Calculated properties

With optB86b-vdW, we obtain for C15 LuFe2 a volume of 15 Å3/atom.
With DFT (r2SCAN), we obtain for indium(I) iodide (Cmcm) a high-frequency dielectric constant of 8.20. In experiments on it, the electronic permittivity is 7.7.
Calculations on K2Au2SnS4 (P-1) with r2SCANh yield a calculated smallest valence-to-conduction band separation at the same k-point of 2.99 eV.
With HSE06 with spin-orbit coupling, we obtain for Nb3Se5Cl7 (P21/m) (on the r2SCAN+rVV10 structure) a calculated smallest valence-to-conduction band separation at the same k-point of 2.03 eV. As measured, it has a band gap of 1.49 eV (monoclinic, 300 K).
Calculations on AuCu3-type LuPt3 with SCAN yield a net magnetization of 0.0 Bohr magnetons per atom.
With r2SCAN+D3, we obtain for hexagonal Laves phase ScFe2 (P63/mmc) an E_form of -0.2 eV/atom.
With LAK, we obtain for marokite (CaMn2O4) a volume of 11 Å3/atom. In the lab, it shows a volume of 10.82 Å³/atom (20 K, diffraction).
Calculations on Cu2ZnSiS4 (Pmn21) with rev-vdW-DF2 yield a lattice parameter a of 7.338 Å, a cell parameter along the b axis of 6.428 Å and a unit-cell edge length c of 6.144 Å. In experiments on it, a = 7.437, b = 6.4, c = 6.139 Å (single crystal, 296 K, single-crystal X-ray diffraction, on the paper's own axes).
With revPBE, we obtain for magnesium niobate (Pbcn) a high-frequency dielectric constant of 4.80.
With rVV10, we obtain for AlB2-type scandium diboride (P6/mmm) a volume of 10 Å3/atom. Experimentally, it has a volume of 10.08 Å³/atom (diffraction).
Calculations on barium zinc oxysulfide (Cmcm) with B3LYP yield a lattice parameter a of 4.009 Å, a cell parameter along the b axis of 13.177 Å and a unit-cell edge length c of 6.213 Å. Experiment gives it a = 3.962, b = 12.854, c = 6.117 Å (240 K, diffraction, on the paper's own axes).
Calculations on CuHg(SeO3)2 (P21/c) with vdW-DF-cx yield an E_form of -0.7 eV/atom.
With BEEF-vdW, we obtain for cesium dihydrogen phosphate (P21/m) a volume of 16 Å3/atom. When it is measured, the volume is 14.67 Å³/atom (diffraction).
Calculations on zinc-blende aluminum nitride with AM05 yield an E_form of -1.3 eV/atom. In the lab, AlN (hexagonal, P63mc) shows a formation enthalpy of -75.6 kcal/mol (298 K).
Calculations on α-dysprosium with DFT (LDA) yield a lattice parameter a of 3.465 Å and a unit-cell edge length c of 5.455 Å. As measured, it has a = 3.585, c = 5.659 Å (hcp, 293 K).
With DD-r2SCANH, we obtain for KF (Fm-3m) (on the r2SCAN structure) a calculated smallest valence-to-conduction band separation at the same k-point of 12.16 eV. Experimentally, it has a band gap of 11.0 eV (rock-salt, approximate).
With BLYP, we obtain for skutterudite rhodium triantimonide a calculated E_gap of 0.0 eV.
With hybrid DFT (HSE06), we obtain for Ba2TiO4 (P21/c) a calculated E_gap of 5.8 eV.
With rVV10, we obtain for Zn2MoO4(SeO3) (P21) an E_form of -1.6 eV/atom.
With DFT-PBEsol, we obtain for CaC2-type potassium superoxide a volume of 16 Å3/atom. In experiments on KO2 (I4/mmm), the volume is 18.16 Å³/atom (diffraction).
Calculations on rock-salt PbTe (Fm-3m) with revTPSS yield a longitudinal sound speed of 3.04 km s⁻¹, a transverse acoustic velocity of 1.76 km s⁻¹ and a Debye temperature θD of 168 K. Measurements on PbTe (Fm-3m) find a longitudinal speed of sound of 2910 m/s, or 2.91 km/s (300 K, ultrasonic pulse-echo), a transverse speed of sound of 1600 m/s (NaCl type) and a Debye temperature of 128 K.
Calculations on Ni31Si12 (P321) with optB86b-vdW yield a lattice parameter a of 6.638 Å and a unit-cell edge length c of 12.220 Å. In the lab, Ni31Si12 (P321) shows a = 6.671, c = 12.288 Å (hexagonal, X-ray diffraction).
With DFT-PBE, we obtain for monoclinic potassium chlorate a volume of 19 Å3/atom. Experimentally, it has a volume of 17.05 Å³/atom (diffraction).
With DFT-PBEsol, we obtain for hcp scandium (P63/mmc) a spin moment at the Sc site of 0.00 μB.
Calculations on neodymium aluminate perovskite (R-3c) with DFT (LDA) (remark: of the electrons alone, at long wavelengths) yield a refractive index of 2.14 and a refractive index anisotropy (Δn) of 0.0289.
With G0W0@HSE06, we obtain for Li2PbGeS4 (I-42m) (on the r2SCAN structure) a calculated smallest valence-to-conduction band separation at the same k-point of 3.73 eV.
With G0W0@PBE, we obtain for LBO (lithium triborate) (Pna21) (on the r2SCAN structure) a calculated smallest valence-to-conduction band separation at the same k-point of 9.73 eV. Experiment gives LiB3O5 (Pna21) a band gap of 7.78 eV (298 K, direct).
With HSEsol, we obtain for alpha-dicobalt silicide a volume of 11 Å3/atom. Experiment gives it a volume of 10.89 Å³/atom (diffraction).
With vdW-DF3-opt2, we obtain for mercuric chloride (Pnma) a volume of 27 Å3/atom. Experiment gives it a volume of 27.37 Å³/atom (diffraction).
Calculations on NaCl-type lutetium nitride with PBE0 yield a calculated smallest valence-to-conduction band separation at the same k-point of 2.28 eV. Experiment gives it a smallest direct gap of 1.6 eV (optical interband edge).
With vdW-DF2, we obtain for Cr3B4 (Immm) a spin moment at the Cr site of 0.00 μB.
With r2SCAN+D4, we obtain for CaTe2O5 (P21/c) a calculated smallest valence-to-conduction band separation at the same k-point of 3.91 eV.